Simulation summary

Formula  Space group  Method  Result  measured
Al7N3Sb4  R3  PBEsol  bulk modulus B0 88 GPa  -
Cs2PbSe2O8  R-3m  r²SCAN  atomic volume 18.0 Å³ per atom  -
sodium niobium sulfide NaNbS3  Amm2  PET-OMAD-S (machine-learned potential)  atomic volume 22.3 Å³ per atom  -
chalcopyrite zinc germanium diarsenide  -  HSE06  calculated min. direct gap 0.994 eV  band gap = 1.15 eV